Computed values

compound & space group & observed & method & computed energy gap [eV] \\
\hline
TcSn15Ge8Si7Te & P1 & - & hybrid DFT (HSE06) & 0.0 \\
CrZrO$_{5}$ & Pnma & - & hybrid DFT (HSE06) & 2.9 \\
ordered BeGe$_{0.5}$Si$_{0.5}$N$_{2}$ & Pc & - & evGW0 & 6.9 \\
Zn$_{2}$TaN$_{3}$ & Cmc2$_{1}$ & Zn2TaN3 (alloy, P63mc): band gap 2.4 eV (film, UV-Vis absorption) & an optimally tuned hybrid with spin-orbit coupling & 3.6 \\